DFT-r2SCAN run on SrMn3Cu2Bi4 (space group P-3m1) finished: maximum local moment m_max = 4.29 μ_B, magnetisation μ0M = 0.63 T, modulus of the electron spin polarization P(EF) = 51 %, energy change from FM to the most stable non-FM ordering = 4.7 meV per magnetic atom
DFT-r2SCAN run on hexagonal Fe3 Zn1 Zr2 (space group P6₃/mmc, hexagonal) finished: maximum local moment m_max = 2.46 μ_B, magnetisation μ0M = 0.00 T, modulus of the electron spin polarization P(EF) = 0.0 %, energy change from FM to the most stable non-FM ordering = -62 meV per magnetic atom
DFT-r2SCAN run on cubic C2 Mn6 Si1 Zn1 (space group Fm3̄m, cubic) finished: maximum local moment m_max = 2.92 μ_B, magnetisation μ0M = 0.00 T, modulus of the electron spin polarization P(EF) = 0.0 %, energy change from FM to the most stable non-FM ordering = -45.6 meV per magnetic atom
r2SCAN+U run on trigonal Co1 F6 Fe1 Li1 (space group P321, trigonal) (remark: the magnetic order is undecided) finished: maximum local moment m_max = 4.09 μ_B, magnetisation μ0M = 0.16 T, energy change from FM to the most stable non-FM ordering = -27 meV per magnetic atom
r2SCAN+U run on Sr2FeRuO6 (space group P4/mmm) finished: maximum local moment m_max = 3.86 μ_B, magnetisation μ0M = 0.00 T, modulus of the electron spin polarization P(EF) = 0.0 %, energy change from FM to the most stable non-FM ordering = -67.1 meV per magnetic atom
DFT-r2SCAN run on orthorhombic K1 La1 O6 Tc2 (space group Pmma, orthorhombic) finished: maximum local moment m_max = 1.38 μ_B, magnetisation μ0M = 0.00 T, energy change from FM to the most stable non-FM ordering = -384 meV per magnetic atom
DFT-r2SCAN run on tetragonal F6 Fe1 Rb2 (space group I4/mmm, tetragonal) finished: maximum local moment m_max = 1.64 μ_B, magnetisation μ0M = 0.00 T, energy change from FM to the most stable non-FM ordering = 0.0 meV per magnetic atom
r2SCAN+U run on orthorhombic Cl4 Mn1 Ti1 (space group Imma, orthorhombic) finished: maximum local moment m_max = 4.50 μ_B, magnetisation μ0M = 0.24 T
r2SCAN+U run on tetragonal F6 Hg1 Ni1 Rb2 (space group P4/mmm, tetragonal) finished: maximum local moment m_max = 1.72 μ_B, magnetisation μ0M = 0.00 T, energy change from FM to the most stable non-FM ordering = -33 meV per magnetic atom
DFT-PBE run on Co2CrGa (space group Fm-3m) finished: maximum local moment m_max = 1.51 μ_B, magnetisation μ0M = 0.75 T, modulus of the electron spin polarization P(EF) = 92 %, energy change from FM to the most stable non-FM ordering = 64 meV per magnetic atom; vs lab value: saturation moment per atom 0.7525 μB
r2SCAN+U run on triclinic Co1 Mn1 O6 Ti2 (space group P1, triclinic) finished: maximum local moment m_max = 4.12 μ_B, magnetisation μ0M = 0.22 T, energy change from FM to the most stable non-FM ordering = -15.8 meV per magnetic atom
DFT-PBE run on trigonal B4 Li2 Nb3 O3 (space group P3̄m1, trigonal) finished: maximum local moment m_max = 0.23 μ_B, magnetisation μ0M = 0.02 T, modulus of the electron spin polarization P(EF) = 22 %, energy change from FM to the most stable non-FM ordering = 0.0 meV per magnetic atom
r2SCAN+U run on K4Ni3F12 (space group I41/amd) finished: maximum local moment m_max = 1.70 μ_B, magnetisation μ0M = 0.00 T, energy change from FM to the most stable non-FM ordering = -51 meV per magnetic atom
DFT-r2SCAN run on GdRhC2 (space group Amm2) finished: maximum local moment m_max = 6.97 μ_B, magnetisation μ0M = 1.50 T, modulus of the electron spin polarization P(EF) = 19 %, energy change from FM to the most stable non-FM ordering = 4 meV per magnetic atom
DFT-r2SCAN run on cubic Mg1 Mn1 Ni6 (space group Fm3̄m, cubic) finished: maximum local moment m_max = 3.44 μ_B, magnetisation μ0M = 0.82 T, modulus of the electron spin polarization P(EF) = 29 %, energy change from FM to the most stable non-FM ordering = 64.3 meV per magnetic atom
r2SCAN+U run on VCl3 (space group P-1) finished: maximum local moment m_max = 1.75 μ_B, magnetisation μ0M = 0.00 T, energy change from FM to the most stable non-FM ordering = -1 meV per magnetic atom
DFT-r2SCAN run on LiLaMnTe3 (space group Cmcm) finished: maximum local moment m_max = 4.47 μ_B, magnetisation μ0M = 0.00 T, energy change from FM to the most stable non-FM ordering = -11 meV per magnetic atom
DFT-r2SCAN run on Co3TeSe2 (space group Pmmn) finished: maximum local moment m_max = 2.05 μ_B, magnetisation μ0M = 0.00 T, modulus of the electron spin polarization P(EF) = 0.0 %, energy change from FM to the most stable non-FM ordering = -52 meV per magnetic atom
r2SCAN+U run on rhombohedral lithium pentaferrite (LiFe₅O₈) (space group R3̄m, rhombohedral) finished: maximum local moment m_max = 3.95 μ_B, magnetisation μ0M = 0.40 T, energy change from FM to the most stable non-FM ordering = -258 meV per magnetic atom; vs lab value: LiFe5O8 (P4332): saturation magnetisation 0.39 T (saturation)
DFT-r2SCAN run on hexagonal Co4 Ga1 Y1 (space group P6̄m2, hexagonal) finished: maximum local moment m_max = 1.81 μ_B, magnetisation μ0M = 0.77 T, modulus of the electron spin polarization P(EF) = 49 %, energy change from FM to the most stable non-FM ordering = 58.2 meV per magnetic atom; vs lab value: Co4 Ga1 Y1 (alloy, P6/mmm): saturation moment per atom 0.7167 μB (4 K, magnetisation to 9 T); Co4 Ga1 Y1 (alloy, P6/mmm): ordered moment 1.6 μB (for Co, 2 K, powder neutron diffraction)
DFT-PBE run on cubic dimanganese silicate (Mn₂SiO₄) (space group Fd3̄m, cubic) finished: maximum local moment m_max = 4.03 μ_B, magnetisation μ0M = 0.00 T, energy change from FM to the most stable non-FM ordering = -160 meV per magnetic atom; vs lab value: Mn2SiO4 (orthorhombic, Pnma): ordered moment 5 μB (for Mn, 4.2 K)
DFT-r2SCAN run on rhombohedral C2 Fe1 O6 Rb1 (space group R3̄, rhombohedral) finished: maximum local moment m_max = 3.96 μ_B, magnetisation μ0M = 0.00 T, energy change from FM to the most stable non-FM ordering = -30.6 meV per magnetic atom
DFT-r2SCAN run on cubic dipotassium hexafluororhenate (K₂ReF₆) (space group Fm3̄m, cubic) finished: maximum local moment m_max = 1.45 μ_B, magnetisation μ0M = 0.00 T, energy change from FM to the most stable non-FM ordering = -1 meV per magnetic atom
DFT-r2SCAN run on NaEuPO4 (space group P-3m1) (remark: the magnetic order is undecided) finished: maximum local moment m_max = 6.69 μ_B, magnetisation μ0M = 0.89 T, energy change from FM to the most stable non-FM ordering = 0.0 meV per magnetic atom
DFT-r2SCAN run on cubic Ac1 Mn2 Na1 O6 (space group Fm3̄m, cubic) finished: maximum local moment m_max = 2.37 μ_B, magnetisation μ0M = 0.00 T, energy change from FM to the most stable non-FM ordering = -111 meV per magnetic atom
DFT-r2SCAN run on orthorhombic B2 Mn2 O6 Zn1 (space group P2₁2₁2, orthorhombic) finished: maximum local moment m_max = 4.19 μ_B, magnetisation μ0M = 0.00 T, energy change from FM to the most stable non-FM ordering = -23 meV per magnetic atom
r2SCAN+U+rVV10 run on Cs2AgCrCl6 (space group P-3m1) finished: maximum local moment m_max = 2.77 μ_B, magnetisation μ0M = 0.00 T, energy change from FM to the most stable non-FM ordering = -1 meV per magnetic atom
DFT-r2SCAN run on orthorhombic Mn1 Ru1 (space group Pnma, orthorhombic) finished: maximum local moment m_max = 3.45 μ_B, magnetisation μ0M = 0.00 T, modulus of the electron spin polarization P(EF) = 0.0 %, energy change from FM to the most stable non-FM ordering = -198 meV per magnetic atom
DFT-r2SCAN run on rhombohedral Li2 Mn3 O4 (space group R3̄m, rhombohedral) finished: maximum local moment m_max = 4.19 μ_B, magnetisation μ0M = 0.00 T, energy change from FM to the most stable non-FM ordering = -84.8 meV per magnetic atom
DFT-PBE run on orthorhombic ferrous dititanate (FeTi₂O₅) (space group Cmcm, orthorhombic) finished: maximum local moment m_max = 3.28 μ_B, magnetisation μ0M = 0.00 T, energy change from FM to the most stable non-FM ordering = -47 meV per magnetic atom
DFT-PBE run on Fe3Ti2Nb2O12 (space group C2/m) finished: maximum local moment m_max = 3.22 μ_B, magnetisation μ0M = 0.00 T, energy change from FM to the most stable non-FM ordering = -25 meV per magnetic atom
r2SCAN+U run on rhombohedral F6 Ni1 Pd1 Rb2 (space group R3m, rhombohedral) finished: maximum local moment m_max = 1.73 μ_B, magnetisation μ0M = 0.15 T